{"formula": "(010) monoclinic NbP2Ta surface", "sg": "Pc, #7", "case": "9.4 Å thick layer", "xc": "DFT (r2SCAN)", "remark": "doubtful: the gap is so narrow that the bands may be crossed or inverted", "calculated VBM–CBM gap [eV]": 0.02}
{"formula": "RuOs2Pd4", "sg": "C2/m", "xc": "hybrid DFT (HSE06)", "electronic DOS in a window of about ±0.4 eV centered on the Fermi energy [states/eV per atom]": 0.736, "ΔH_mix relative to Os3Pd4 (C2/m) and Ru3Pd4 (C2/m) [meV atom⁻¹]": -7.651}
{"formula": "AgNbO3", "sg": "Pm-3m", "xc": "hybrid DFT (HSE06)", "mean atomic volume [Å3/atom]": 12.3, "measured": "AgNbO3 (Pbcm): volume 12.15 Å³/atom (292 K, diffraction)"}
{"formula": "(100) tetragonal Hg2S4SeZn3 surface", "sg": "I-4m2, #119", "case": "5.9 Å thick layer", "xc": "DFT (r2SCAN)", "specific surface energy [J/m2]": 0.42}